Computed values

In the lab, LiNbO3 (hexagonal, R3c) shows a formation enthalpy of -1365.2 kJ/mol (298 K). When ilmenite LN is calculated with HSE, the energy of formation is -2.63 eV per atom.
When BeGa2O4 (R-3, #148) is calculated with HSE, the lattice thermal conductivity in its best direction at 300 K by the Boltzmann equation in HSE06 is 21.67 W/(m K).
When GaSiAsSe (R3m, #160) is calculated with HSE, the calculated least direct gap is 2.09 eV.
In experiments on MnSiO3 (P-1), the volume is 11.60 Å³/atom (diffraction). We ran r²SCAN+U, at 300 K with vibrations on pyroxmangite (manganese metasilicate) and found that its volume at 300 K with vibrations by r2SCAN+U is 11.71 Å³ per atom.
We ran r²SCAN+rVV10 on TlYSe2 (R-3m) and found that its energy of formation is -1.61 eV per atom.
We ran isotropic Eliashberg theory in r²SCAN on CuTi2BSe2 (P3m1, #156) (spin-orbit: if heavy) and found that its superconducting temperature by isotropic Eliashberg theory in r2SCAN, with any correction for spin-orbit coupling is 0.0 K.
When MoS2 (P63/mmc) is measured, the bulk modulus is 53.4 GPa. When 1T'''-molybdenum(IV) sulfide (P31m, #157) is calculated with r²SCAN+rVV10, the bulk modulus is 51 GPa.
We ran r²SCAN+D4 on LiCuS (R-3m) and found that its shear modulus is 37 GPa and its Young's modulus is 93 GPa.
We ran r²SCAN+rVV10 on Ti2P4O13S (P1, #1) and found that its energy of formation is -2.48 eV per atom.
When Li2TaNbO6 (R3, #146) is calculated with G₀W₀@r²SCAN, the complexity factor of the electrons by G0W0 is 3.7, the electron mass by G0W0, in the lightest direction is 1.15 mₑ, the electron mass by G0W0, in the heaviest direction is 2.23 mₑ, the assured complexity factor of the electrons by G0W0 is 2.2 and the assured density-of-states mass of the electrons by G0W0 is 3.29 mₑ.
We ran QSGW on LaBiO4 (Cmc21, #36) and found that its least direct gap by QSGW is 3.77 eV.
We ran HSE on Ti2Ta3V3O16 (P-1, #2) and found that its calculated band gap is 2.39 eV.
When La2MoO6 (I-42m) is measured, the band gap is 3.65 eV (powder, absorption edge from reflection spectrum). When La2MoO6 (I-42m, #121) is calculated with r²SCANh, the calculated least direct gap is 4.98 eV, the calculated band gap with spin-orbit coupling is 4.85 eV, the density is 5.26 g/cm³ and the energy above competing phases is 84 meV/atom.
We ran r²SCAN on Zr2WN2 (I4/mmm) and found that its net moment is 0.00 μB per atom.
When Ta16B15 (Imm2) is calculated with r²SCAN (remark: the magnetic order is undecided), the net moment is 0.02 μB per atom.
We ran r²SCAN+U on Fe2CrTi2O8 (Pc, #7) and found that its density is 4.79 g/cm³ and its energy above competing phases is 42 meV/atom.